Calculated properties

TaRb<sub>3</sub>Te<sub>4</sub> (I-43m), +1.2% (001) biaxial strain; DFT-PBEsol; volume: 42.2 Å³ per atom
SnVS<sub>3</sub>Se (Ima2), -1% (001) biaxial strain; PET-OMat-S (machine-learned potential); volume: 22.8 Å³ per atom
Ag<sub>2</sub>Li<sub>7</sub> (P-31m); DFT-r2SCAN; volume: 17.6 Å³ per atom
YNi2B2 (Fddd), -2% uniaxial strain along [001]; DFT-HSE06; volume: 12.1 Å³ per atom
AgLi<sub>2</sub>AsSeS<sub>3</sub> (Cm), -2.4% (100) biaxial strain; DFT-r2SCAN; volume: 20.9 Å³ per atom
La<sub>2</sub>SiO<sub>2</sub> (I4/mmm); DFT-PBEsol; volume: 21.3 Å³ per atom
Mg2ScAs2 (P-3m1), -2% biaxial strain in the (10-10) plane; r2SCAN+D3(BJ); volume: 19.9 Å³ per atom
Pb<sub>2</sub>SeTe (Pmn2<sub>1</sub>); rev-vdW-DF2; volume: 32.2 Å³ per atom
Lu6MnAs2 (P-62m); DFT-PBEsol; volume: 22.0 Å³ per atom
Hf<sub>3</sub>GeN (Cmcm), -1.6% (100) biaxial strain; DFT-r2SCAN; volume: 15.8 Å³ per atom
NiVGe (Pnma); DFT-r2SCAN; volume: 12.8 Å³ per atom
Ir5Co2SiGe3 (P3m1); MACE-MPA-0 (machine-learned potential); volume: 14.6 Å³ per atom
FeSbSe (P2<sub>1</sub>/c), +1.2% (001) biaxial strain; PET-OMat-S (machine-learned potential); volume: 18.4 Å³ per atom
V2CrMn (P4/mmm); DFT (LDA); volume: 11.4 Å³ per atom
LiNbO3-type TaLiO<sub>3</sub>; MACE-MPA-0 (machine-learned potential); volume: 10.9 Å³ per atom [measured: volume 10.56 Å³/atom (diffraction)]
Sb<sub>2</sub>AsS<sub>2</sub> (C2/m), +4.5% (100) biaxial strain; rVV10; volume: 27.2 Å³ per atom [measured: unstrained Sb2AsS2 (C2/m): volume 24.04 Å³/atom (diffraction)]
SnAlLiSc (Pmmm); DFT-r2SCAN; volume: 19.1 Å³ per atom
Cu<sub>4</sub>Si<sub>2</sub>TeSe<sub>5</sub> (Cm); PET-MAD-S 1.6 (machine-learned potential); volume: 21.6 Å³ per atom
VNb<sub>2</sub>SiGe<sub>5</sub> (C2); DFT-HSE06; volume: 15.2 Å³ per atom
ZnAg<sub>2</sub>SiS<sub>4</sub> (Pc); DFT-r2SCAN; volume: 20.8 Å³ per atom
SnS (P6<sub>3</sub>mc), pressure: 1.5 GPa; MS1; volume: 29.7 Å³ per atom [measured: SnS (Pnma) at ambient pressure: volume 24.19 Å³/atom (diffraction)]
GaCr<sub>3</sub> (Pm-3n); DFT-r2SCAN; volume: 11.7 Å³ per atom [measured: volume 12.58 Å³/atom (diffraction)]
Zr3TiSe8 (Cmmm), +1.5% uniaxial strain along [010]; DFT-HSE06; volume: 25.8 Å³ per atom
Zr4N2O5 (I4cm), +1% biaxial strain in the (110) plane; MACE-MPA-0+D3(BJ) (machine-learned potential); volume: 12.3 Å³ per atom
Cs2K2HfS4 (C222); DFT-PBEsol; volume: 43.8 Å³ per atom
CO<sub>2</sub> (Pbcn), pressure: 8 GPa; r2SCAN+D3(BJ)-ATM; volume: 10.4 Å³ per atom [measured: CO2 (Pa-3) at ambient pressure: volume 14.82 Å³/atom (150 K, diffraction)]
C6H2B2Cl2O4 (P-1), at 6 GPa; r2SCAN+D3(BJ); volume: 10.2 Å³ per atom [measured: C6H2B2Cl2O4 (P-1) at ambient pressure: volume 13.04 Å³/atom (100 K, diffraction)]
In<sub>2</sub>O<sub>3</sub> (Cmc2<sub>1</sub>), -3% (001) biaxial strain; r2SCAN+rVV10; volume: 17.7 Å³ per atom [measured: unstrained In2O3 (R-3c): volume 12.61 Å³/atom (diffraction)]
ZnSnPb<sub>5</sub>Se<sub>7</sub> (R3m), pressure: 3 GPa; SOGGA11; volume: 25.3 Å³ per atom
In (Im-3m); vdW-DF2; volume: 34.2 Å³ per atom [measured: In (I4/mmm): volume 25.49 Å³/atom (diffraction)]
Mo<sub>2</sub>Ti (Fd-3m); EAM (force field); volume: 17.6 Å³ per atom
W<sub>2</sub>Mo<sub>2</sub>S<sub>7</sub>Te (P3m1), +1.6% uniaxial strain parallel to [11-20]; rev-vdW-DF2; volume: 19.0 Å³ per atom